DFT results

SnPbSi<sub>2</sub>O<sub>8</sub> in Cmm2; PET-MAD-S 1.6 (machine-learned potential) (remark: without LO-TO splitting); highest zone-center phonon frequency 844 cm-1
Sn<sub>5</sub>GeAs<sub>6</sub> in Cm; PET-MAD-S 1.6+D3(BJ) (machine-learned potential) (remark: without LO-TO splitting); highest zone-center phonon frequency 267 cm-1
LaBrI<sub>2</sub> in Cmcm, +3% biaxial strain in the (010) plane, other dimensions held; rVV10 (remark: without LO-TO splitting); highest zone-center phonon frequency 148 cm-1
anatase TiO2 in I41/amd, +0.8% biaxial strain in the (001) plane; DFT (PBEsol) (remark: without LO-TO splitting); highest zone-center phonon frequency 602 cm-1; vs observed: unstrained TiO2 (anatase, I41/amd): highest zone-centre phonon = 639 cm⁻¹ (powder, Raman)
In3Ga2P2Sb3 in C2, +1.6% biaxial strain in the (010) plane, other dimensions held; DFT (PBEsol) (remark: without LO-TO splitting); highest zone-center phonon frequency 315 cm-1
platinum germanide (PtGe<sub>2</sub>) in Pnnm, +3.6% uniaxial strain along [001]; DFT (PBEsol) (remark: without LO-TO splitting); highest zone-center phonon frequency 245 cm-1
ScCuOSe in P4/nmm; DFT (PBEsol) (remark: without LO-TO splitting); highest zone-center phonon frequency 559 cm-1
stannite Cu2CdSnSe4 in I-42m, +4.5% uniaxial strain along [001]; PET-MAD-S 1.6 (machine-learned potential) (remark: without LO-TO splitting); highest zone-center phonon frequency 214 cm-1
In<sub>4</sub>AlPAs<sub>4</sub> in Imm2, +3% uniaxial strain along [100]; DFT (PBEsol) (remark: without LO-TO splitting); highest zone-center phonon frequency 335 cm-1
Ga<sub>3</sub>AlP<sub>2</sub>Bi<sub>2</sub> in R3m; PET-OMat-S (machine-learned potential) (remark: without LO-TO splitting); highest zone-center phonon frequency 403 cm-1
Zn<sub>4</sub>Te<sub>3</sub>Se in Amm2; BEEF-vdW (remark: without LO-TO splitting); highest zone-center phonon frequency 187 cm-1
V-Mo compound V<sub>4</sub>Mo in R-3m, at 4 GPa; DFT (PBEsol) (remark: without LO-TO splitting); highest zone-center phonon frequency 276 cm-1
barium manganese tungsten oxide (BaMnWO<sub>6</sub>) in P312, +2% uniaxial strain along [11-20], other dimensions held; CHGNet 0.3.0 (machine-learned potential) (remark: without LO-TO splitting); highest zone-center phonon frequency 713 cm-1
lutetium aluminum silicide (LuAl<sub>2</sub>Si<sub>2</sub>) in P-3m1, +1.6% biaxial strain in the (0001) plane, other dimensions held; DFT (r2SCAN) (remark: without LO-TO splitting); highest zone-center phonon frequency 363 cm-1
strontium oxide (SrO) in P6<sub>3</sub>/mmc, on the lattice of BaO; DFT (PBEsol) (remark: without LO-TO splitting); highest zone-center phonon frequency 258 cm-1; vs observed: unstrained SrO (Fm-3m): highest zone-centre phonon = 224.2 cm⁻¹ (TO mode)
Hf<sub>4</sub>BN<sub>3</sub> in Pm-3m; DFT (PBEsol) (remark: without LO-TO splitting); highest zone-center phonon frequency 630 cm-1